When Ti3Mo intermetallic (R-3m) is calculated with DFT (r2SCAN), the V/N is 16.6 Å3/atom.
We ran r2SCAN+U+rVV10 on NiSbO(PO4) (P21/c) and found that its V/N is 12.1 Å3/atom.
When Sc5Nb3Fe6Be9Al (R3m) is calculated with DFT (r2SCAN), the V/N is 13.3 Å3/atom.
We ran r2SCAN+rVV10 on SiP2N4S (Cc) and found that its V/N is 12.3 Å3/atom.
We ran DFT (r2SCAN) on Ba2LaNb5O15 (barium lanthanum niobium oxide) (P4/mbm) and found that its V/N is 13.7 Å3/atom.
When Nb3N4 (niobium nitride) (C2/m) (spin polarisation off) is calculated with DFT (r2SCAN), the V/N is 10.9 Å3/atom.
We ran r2SCAN+rVV10 on MgMoF8 (magnesium molybdenum fluoride) (P-1) and found that its V/N is 12.4 Å3/atom.
When Li6Nb4Mn5H30 (lithium niobium manganese hydride) (I-4) is calculated with DFT (r2SCAN), the V/N is 6.6 Å3/atom.
In the lab, Sr2FeO3F (P4/nmm) shows a volume of 14.05 Å³/atom (293 K, diffraction). When Ruddlesden–Popper Sr2FeO3F is calculated with r2SCAN+U, the V/N is 14.0 Å3/atom.
When double perovskite Lu2NiMnO6 is calculated with r2SCAN+U, the V/N is 10.5 Å3/atom.
When IrSiO4 (P1) is calculated with DFT (r2SCAN), the V/N is 11.7 Å3/atom.
When Cu2MoO3 (copper molybdenum oxide) (P-1) is calculated with DFT (r2SCAN), the V/N is 12.9 Å3/atom.